{"compound": "Zr2VMnGe2", "space_group": "P-4m2", "method": "MACE-MPA-0 (machine-learned potential)", "bulk modulus K [GPa]": 136}
{"compound": "Ti₃TaCo₄Cu₄", "space_group": "Pmm2, no. 25", "method": "MACE-MPA-0 (machine-learned potential)", "bulk modulus K [GPa]": 165}
{"compound": "PtNi3Al4", "space_group": "Im-3m", "method": "HISS", "bulk modulus K [GPa]": 184}
{"compound": "ordered Hf₀.₈Zr₀.₂S₁.₆Te₀.₄", "space_group": "P3m1, no. 156", "method": "rVV10", "bulk modulus K [GPa]": 36}
{"compound": "Ag₃TeSe₃Br", "space_group": "R3m, no. 160", "method": "PET-OMat-S (machine-learned potential)", "bulk modulus K [GPa]": 30}
{"compound": "MgRu₂CoC", "space_group": "P4/mmm, no. 123", "method": "GGA-PBEsol", "bulk modulus K [GPa]": 236}
{"compound": "Cu2SiTe3", "space_group": "Imm2", "method": "GGA-PBEsol", "bulk modulus K [GPa]": 62}
{"compound": "In₂AsBi", "space_group": "I-42d, no. 122", "method": "SevenNet-0 (machine-learned potential)", "bulk modulus K [GPa]": 35}
{"compound": "CsAuHgTe2", "space_group": "Cmme", "method": "MACE-MPA-0 (machine-learned potential)", "bulk modulus K [GPa]": 15}
{"compound": "YRu", "space_group": "Pm-3m, no. 221", "method": "GGA-PBEsol", "bulk modulus K [GPa]": 124}
{"compound": "CdZn₅S₄Te₂", "space_group": "R3, no. 146", "method": "Stillinger-Weber (force field)", "bulk modulus K [GPa]": 84}
{"compound": "C₂₈H₂₆Pb₂", "space_group": "P-1, no. 2", "method": "rVV10", "bulk modulus K [GPa]": 12}
{"compound": "Lu₂S₂Te", "space_group": "Immm, no. 71", "method": "PET-OMat-S (machine-learned potential)", "bulk modulus K [GPa]": 50}
{"compound": "Ti3IrN", "space_group": "Pm-3m", "method": "PET-OMat-S (machine-learned potential)", "bulk modulus K [GPa]": 200}
{"compound": "CdV₂O₆", "space_group": "Amm2, no. 38", "method": "GGA-PBEsol", "bulk modulus K [GPa]": 60}
{"compound": "Lu₆TeO₁₂", "space_group": "R-3, no. 148", "system": "in the unit cell of Bi₆TeO₁₂", "method": "GGA-PBEsol", "bulk modulus K [GPa]": 64}
{"compound": "HfSn₂S₄Se₂", "space_group": "C2/m, no. 12", "method": "PET-MAD-S 1.6+D3(BJ) (machine-learned potential)", "bulk modulus K [GPa]": 32}
{"compound": "Zr₂PtNi₃Si₄", "space_group": "P-4m2, no. 115", "method": "r²SCAN", "bulk modulus K [GPa]": 190}
{"compound": "Ba3Pd2P4", "space_group": "C2/m", "method": "GGA-PBEsol", "bulk modulus K [GPa]": 74}
{"compound": "MgZrNi", "space_group": "P-62m, no. 189", "method": "r²SCAN", "bulk modulus K [GPa]": 107}
{"compound": "Ta₈W", "space_group": "I4/mmm, no. 139", "method": "PET-MAD-S 1.6 (machine-learned potential)", "bulk modulus K [GPa]": 144}
{"compound": "LuAg₅", "space_group": "C2/m, no. 12", "method": "GGA-PBEsol", "bulk modulus K [GPa]": 104}
{"compound": "BaSr2O3", "space_group": "C2/c", "method": "MACE-MPA-0 (machine-learned potential)", "bulk modulus K [GPa]": 77}
{"compound": "Mg₅MnPt₆", "space_group": "Immm, no. 71", "method": "GGA-PBEsol", "remark": "not the ground state", "bulk modulus K [GPa]": 145}
{"compound": "MoSnS₂Se₂", "space_group": "C2/m, no. 12", "method": "r2SCAN+rVV10", "bulk modulus K [GPa]": 39}
{"compound": "AgZn₅", "space_group": "P-62m, no. 189", "method": "HSE12s", "bulk modulus K [GPa]": 79}
{"compound": "chalcopyrite CuAlS₂", "space_group": "I-42d, no. 122", "method": "GGA-PBEsol", "bulk modulus K [GPa]": 91, "measured": "bulk modulus 99 GPa (300 K, X-ray diffraction under pressure)"}
{"compound": "Mn₅Co", "space_group": "Amm2, no. 38", "method": "PET-OMat-S (machine-learned potential)", "bulk modulus K [GPa]": 211}
{"compound": "HgSbP", "space_group": "R3m, no. 160", "method": "GGA-PBEsol", "bulk modulus K [GPa]": 27}
{"compound": "Fe₃NiN₄", "space_group": "P-43m, no. 215", "method": "PET-OMat-S (machine-learned potential)", "bulk modulus K [GPa]": 260}
{"compound": "Rh₂Cu₇", "space_group": "P-31m, no. 162", "method": "r²SCAN", "bulk modulus K [GPa]": 187}
{"compound": "RhPdIn₂", "space_group": "Fm-3m, no. 225", "method": "HSE", "bulk modulus K [GPa]": 150}